formula  symmetry  case  method  result  measured
Ca5Sn2Bi  I4/mcm, No. 140  Mössbauer hyperfine parameters of 119Sn  r²SCAN  isomer shift (IS) at the Sn site relative to CaSnO3 or SnO2 1.85 mm/s; quadrupole splitting (QS) at the Sn site -1.81 mm/s; Vzz at the Sn nucleus 21.7 ×10²¹ V/m²; ηQ(Sn) 0.24  -
Ca3Rh  Cmcm, No. 63  -  r2SCAN+rVV10  color coordinate L* 78; color coordinate a* 1; CIELAB yellow-blue coordinate b* 4; chroma (C*ab) 4  -
smithite (AgAsS2)  -  -  HSE06  calculated direct band gap 2.50 eV; calculated band gap with SOC 2.41 eV  band gap 1.95 eV (powder, diffuse reflectance absorption edge)
Ni7In2GaAs2  C2/m  -  r²SCAN  E_form -0.18 eV atom⁻¹  -
Zr2NiPd3Al2  P3m1  -  r²SCAN  absorptive part ε2 of the interband dielectric function averaged from 800 to 2500 nm 22  -
BaSc2Ge3O10  P21/m, No. 11  -  r²SCAN  conduction-band density-of-states effective mass 0.57 m_e; CB effective density of states at room temperature 1.1e+19 cm⁻³; energy difference between the first and second conduction bands 0.59 eV; hole effective mass 7.5 m_e; mdh* 8.2 m_e; effective density of states at the valence band edge at room temperature 5.9e+20 cm⁻³  -
ZnGa2Te2Se2  P1, No. 1  -  r2SCAN+rVV10  number of 3d electrons per zinc atom in filled states 10; Zn 3d-band center vs. VBM (occupied states) -6.85 eV; number of 4s electrons per gallium atom in filled states 1.1; Ga 4s-band center vs. VBM (occupied states) -7.12 eV; number of 4p electrons per gallium atom in filled states 1.8; number of 5s electrons per tellurium atom in filled states 1.7  -
Sr2ScWO6  R-3, No. 148  -  r2SCAN+U  average Bader volume per Sr atom 16.0 Å³; average Bader volume per Sc atom 8.1 Å³; average Bader volume per W atom 9.4 Å³; average Bader volume per O atom 13.3 Å³  -
NiPdAlF6  C2/c  -  r2SCAN+U  single-crystal elastic constant C44 13.4 GPa; single-crystal elastic constant C55 12.9 GPa; single-crystal elastic constant C66 27.8 GPa; single-crystal elastic constant C15 6.5 GPa; single-crystal elastic constant C25 -2.2 GPa; single-crystal elastic constant C35 5.3 GPa  -
BaSrCrO4  P21/m, No. 11  -  r2SCAN+U  dNN(Cr–O) 1.75 Å; dNN(Sr–O) 2.48 Å; dNN(Ba–O) 2.69 Å  -
CaLa2AlN  P4/mmm, No. 123  -  r2SCAN+rVV10  Vzz at the Ca nucleus -6.53 ×10²¹ V/m²; ηQ(Ca) 0.00; magnitude of the Ca quadrupole coupling constant 6.44 MHz; Ca NQR frequency ν_NQR (highest line) 1.38 MHz; Vzz at the La nucleus -25.4 ×10²¹ V/m²; ηQ(La) 0.20  -
ZrTa2Ir2Ga2  R-3m, No. 166  -  r²SCAN  color coordinate L* 74; color coordinate a* 0.00; CIELAB yellow-blue coordinate b* -4; chroma (C*ab) 4  -